{"compound": "L10 PtPd", "space_group": "P4/mmm", "system": "-1.5% biaxial strain in the (001) plane, other dimensions held", "method": "MACE-MPA-0 (machine-learned potential)", "remark": "without LO-TO splitting", "maximum zone-center phonon frequency (no LO-TO splitting) [cm^-1]": 205}
{"compound": "BiZnCuS₄", "space_group": "I-4, tetragonal", "system": "P = 0.5 GPa", "method": "LDA", "remark": "doubtful", "D(E) averaged from about 0.2 eV below to about 0.2 eV above EF [states/eV per atom]": 0.438}
{"compound": "NiAl", "space_group": "R-3m", "system": "started as C2/m", "method": "MEAM (force field)", "bulk elastic modulus [GPa]": 137, "experiment": "NiAl (Pm-3m): bulk modulus = 166 GPa"}
{"compound": "LiNa₄KSb₂", "space_group": "R-3m, rhombohedral", "method": "SevenNet-0+D3(BJ) (machine-learned potential)", "formation energy from the elements [eV per atom]": -0.43}
{"compound": "Ga₄TeSeS₂", "space_group": "Ama2, orthorhombic", "method": "r²SCAN", "formation energy from the elements [eV per atom]": -0.43}
{"compound": "Mn₂CoFe", "space_group": "F-43m, cubic", "system": "biaxial ε∥ = -2%, (111) plane", "method": "MACE-MPA-0 (machine-learned potential)", "average volume per atom [Å^3/atom]": 10.7}
{"compound": "Al₃Zr₄C₆", "space_group": "P6₃/mmc, hexagonal", "system": "-1% [11-20] uniaxial strain", "method": "PET-OMat-S (machine-learned potential)", "average volume per atom [Å^3/atom]": 12.3}
{"compound": "VNbO₄", "space_group": "Cmmm, orthorhombic", "system": "+1.5% [001] uniaxial strain", "method": "r²SCAN", "calculated Eg [eV]": 0.00}
{"compound": "MnCa₃O₄", "space_group": "P4/mmm, tetragonal", "method": "r²SCAN+rVV10", "remark": "not the ground state", "CBM effective mass [mₑ]": 0.80}
{"compound": "Mo₂TaTi", "space_group": "Fm-3m, cubic", "method": "PBE", "D(E) averaged from about 0.2 eV below to about 0.2 eV above EF [states/eV per atom]": 1.218, "Fermi velocity averaged over the Fermi surface [10⁵ m/s]": 4.855, "isotropic shear modulus μ (Hill approximation) [GPa]": 45.23, "E_VRH [GPa]": 126.2, "second-order elastic constant C11 [GPa]": 283.4, "second-order elastic constant C12 [GPa]": 157.6}
{"compound": "TiZrSr₂O₆", "space_group": "P4/mcc, tetragonal", "method": "PBE", "formation energy from the elements [eV per atom]": -3.20}
{"compound": "NiSBr", "system": "free-standing 2D crystal", "method": "PBEsol", "WF [eV]": 5.36}
{"compound": "Sn₆CuPd₅", "space_group": "P-3m1, trigonal", "method": "PBEsol", "D(E) averaged from about 0.4 eV below to about 0.4 eV above EF [states/eV per atom]": 0.410}
{"compound": "Ni₂CoHfSi₄", "space_group": "Pm, monoclinic", "method": "PBEsol", "average volume per atom [Å^3/atom]": 12.8}
{"compound": "Ni₄CoFe₅", "space_group": "C2/m, monoclinic", "system": "applied [010]–[001] shear of +4.5%", "method": "EAM (force field)", "E(ε) − E(0) [meV/atom]": 7.692, "shear stress [GPa]": 4.823}
{"compound": "Al₃Ag", "space_group": "Cmmm, orthorhombic", "system": "+0.8% [010] uniaxial strain", "method": "PBE", "calculated Eg [eV]": 0.00}
{"compound": "NiSrBaAsO₆", "space_group": "F-43m, cubic", "system": "+3% [001] uniaxial strain", "method": "PBEsol", "average volume per atom [Å^3/atom]": 11.7}
{"compound": "ZnCdSSe", "space_group": "P3m1, trigonal", "system": "biaxial ε∥ = +1.5%, (11-20) plane", "method": "LDA", "CBM effective mass [mₑ]": 0.09}
{"compound": "AlB₃N₄", "space_group": "P-6m2, hexagonal", "system": "P = 1 GPa", "method": "PBE+D3(BJ)", "calculated Eg [eV]": 2.21}
{"compound": "hafnium zirconate", "space_group": "Pmn2₁, orthorhombic", "method": "PBEsol", "average volume per atom [Å^3/atom]": 12.5}
{"compound": "MoW", "space_group": "Cmmm, orthorhombic", "system": "ε = +1.6% along [001], all other strain components zero", "method": "AM05", "lowest q = 0 optical phonon frequency ν_opt (minus sign if imaginary) [cm^-1]": 142.5}
{"compound": "BVO4", "space_group": "I-4", "system": "-0.8% uniaxial strain along [110]", "method": "PBEsol", "lattice parameter a [Å]": 4.959, "cell length c [Å]": 7.276, "ρ [g/cc]": 2.334, "mean nearest-neighbour (NN) spacing [Å]": 1.501, "shortest O nearest-neighbour distance [Å]": 1.460, "longest O bond length in the first coordination shell [Å]": 1.460}
{"compound": "In₈As₅Sb₃", "space_group": "Pm, monoclinic", "method": "PET-MAD-S 1.6 (machine-learned potential)", "isotropic shear modulus μ (Hill approximation) [GPa]": 22.25, "E_VRH [GPa]": 58.11, "Hill-averaged Poisson ratio": 0.306, "empirically estimated Vickers hardness [GPa]": 3.359, "speed of sound (longitudinal, polycrystalline) [km/s]": 3.773, "polycrystalline shear wave velocity [km/s]": 1.994}
{"compound": "LiBiS2", "space_group": "R-3m", "method": "HSE06@PBE", "calculated direct gap Eg,dir [eV]": 1.994}
{"compound": "LaKO₂", "space_group": "R-3m, rhombohedral", "method": "PBEsol", "lowest q = 0 optical phonon frequency ν_opt (minus sign if imaginary) [cm^-1]": 88.57}
{"compound": "InAgSr₂O₄", "space_group": "P4/mmm, tetragonal", "method": "SevenNet-0 (machine-learned potential)", "average volume per atom [Å^3/atom]": 18.4}
{"compound": "3C-carborundum", "space_group": "F-43m, cubic", "system": "biaxial ε∥ = +2.25%, (110) plane", "method": "r²SCAN", "average volume per atom [Å^3/atom]": 10.7, "experiment": "unstrained SiC (F-43m): volume = 10.35 Å³/atom (diffraction)"}
{"compound": "CoMnB₂", "space_group": "P2₁/m, monoclinic", "method": "revTPSS", "D(E) averaged from about 0.2 eV below to about 0.2 eV above EF [states/eV per atom]": 0.575, "spin polarisation of the electronic states near the Fermi level [%]": -56.62, "maximum local spin moment [μ_B]": 1.623}
{"compound": "dhcp aluminium", "space_group": "P6₃/mmc, hexagonal", "system": "biaxial ε∥ = +1%, (0001) plane", "method": "r²SCAN", "D(E) averaged from about 0.2 eV below to about 0.2 eV above EF [states/eV per atom]": 0.369, "Fermi velocity averaged over the Fermi surface [10⁵ m/s]": 13.72, "E(ε) − E(0) [meV/atom]": 1.738, "average in-plane stress (σxx + σyy)/2 (tensile > 0) [GPa]": 1.768}
{"compound": "szomolnokite (H₂FeSO₅)", "space_group": "C2/c, monoclinic", "method": "SevenNet-0 (machine-learned potential)", "remark": "not the ground state", "average volume per atom [Å^3/atom]": 10.7, "experiment": "volume = 10.10 Å³/atom (113 K, diffraction)"}
{"compound": "FeCrBr₆", "system": "free-standing 2D crystal, biaxial strain ε∥ = -1.6%", "method": "revPBE", "remark": "not the ground state", "magnetic moment per atom [Bohr magnetons per atom]": 1.00}
{"compound": "Ni₂CoRuSi₈", "space_group": "Cmmm, orthorhombic", "system": "biaxial ε∥ = +2.25%, (001) plane", "method": "r²SCAN", "average volume per atom [Å^3/atom]": 13.6}